First-principles data

formula	space group	case	expt.	functional	remark	V/N [Å³/atom]
SrRuTeO6	P312	-	-	DFT (PBEsol)	-	14
O7 Sc2 Zr2	Fd-3m	-	-	r2SCAN meta-GGA	-	12
N4 Sn1 Ti1 V1	Cmc21	-	-	DFT (PBEsol)	-	10
Au2 Nb1	P6/mmm	-	volume 16.89 Å³/atom (diffraction)	MACE-MPA-0 (machine-learned potential)	-	17
C16H8S3	P212121	-	volume 11.37 Å³/atom (173 K, diffraction)	DFT-LDA	-	10
Al2 Pd5 U1	I4/mmm	+2.25% biaxial strain in the (110) plane	-	DFT (PBEsol)	-	16
Br1 I1 Na2	Imma	-	-	MACE-MPA-0 (machine-learned potential)	-	31
Ru1 Ta5 W4	P4/mmm	-	-	N12	-	16
In1 P1 S3	Immm	-	-	DFT-LDA	doubtful: it relaxed to a cell whose proportions differ from the given one's by over 8%	21
Al1 Ni6 Tl3 Y2	C2/m	+2% biaxial strain in the (100) plane	-	DFT (PBEsol)	-	17
RbPrSe2	R-3m	at 0.5 GPa	RbPrSe2 (R-3m) at ambient pressure: volume 32.34 Å³/atom (153 K, diffraction)	DFT (PBEsol)	-	31
Nb	-	-	volume 18.07 Å³/atom (diffraction)	EAM (force field)	-	18
Sn3Bi6SbAs2	C2/m	-	-	vdW-DF2	-	35
O6 Pb2 Ru1 Ta1	P4/mmm	-	-	r2SCAN meta-GGA	-	13
In2B3N5	I-4m2	-	-	MACE-MPA-0 (machine-learned potential)	-	9
InBi	P4/nmm	-	volume 29.88 Å³/atom (diffraction)	r2SCAN meta-GGA	-	32
O3 Sn1 Sr1	Imma	at 10 GPa	O3 Sn1 Sr1 (Pnma) at ambient pressure: volume 13.07 Å³/atom (diffraction)	HSE06 hybrid DFT	-	13
spinel TiS2	-	-	TiS2 (C2/m): volume 39.12 Å³/atom (diffraction)	r2SCAN-L	-	19
Al5 As5 B2 P2	R3m	+2% biaxial strain in the (0001) plane	-	r2SCAN meta-GGA	-	20
BN	F-43m	-	volume 5.91 Å³/atom (diffraction)	PET-MAD-S 1.6 (machine-learned potential)	-	6
Pt2 Se3 Ta1 Te3	P3m1	-	-	rev-vdW-DF2	-	24
Al2 O6 Te1	P-31m	+1.5% biaxial strain in the (11-20) plane	-	HSE06 hybrid DFT	-	9
orthorhombic Mo2C	-	+1% biaxial strain in the (100) plane	-	HSE06 hybrid DFT	-	12
Au1 V1	P4/mmm	+3% uniaxial strain along [001]	-	SevenNet-l3i5 (machine-learned potential)	-	16